Calculated properties

compound & symmetry & method & mean atomic volume [Å³ per atom] & expt. \\
\hline
La3Au5Si2 & P3m1 & r2SCAN & 23 & - \\
orthorhombic SrY$_2$NiO$_5$ & P2$_1$2$_1$2$_1$ & r2SCAN+U & 13 & - \\
rhombohedral Nb$_3$S$_4$ & R$\bar{3}$ & r2SCAN+rVV10 & 21 & - \\
monoclinic MnFe$_3$Al & P2$_1$/c & r2SCAN & 13 & - \\
monoclinic CuPI$_5$ & P2$_1$ & r2SCAN+rVV10 & 36 & - \\
AuAlSi2 & P21/m & r2SCAN & 19 & - \\
Co7TaO12 & P1 & r2SCAN+U & 10 & - \\
cubic LaMo$_2$Al$_{20}$ & Fd$\bar{3}$m & r2SCAN & 17 & - \\
Mg3B6C8 & C2221 & r2SCAN & 9 & - \\
trigonal Co$_2$In$_2$Si$_3$ & P$\bar{3}$m1 & r2SCAN & 16 & - \\
tetragonal silver aluminum sulfide (AgAlS$_2$) & P$\bar{4}$m2 & r2SCAN & 21 & AgAlS2 (P3m1): volume = 18.14 Å³/atom (diffraction) \\
tetrataenite (FeNi) & - & r2SCAN & 11 & volume = 11.49 Å³/atom (diffraction) \\
orthorhombic lanthanum cobaltite (LaCoO$_3$) & Pnma & r2SCAN+U & 12 & LaCoO3 (Pm-3m): volume = 11.15 Å³/atom (diffraction) \\
trigonal HfTiMnNiSi$_2$ & P31m & r2SCAN+rVV10 & 14 & - \\
monoclinic SnSb$_2$O$_7$ & C2/c & r2SCAN+rVV10 & 12 & - \\
CoHfO3 & P63mc & r2SCAN+U & 12 & - \\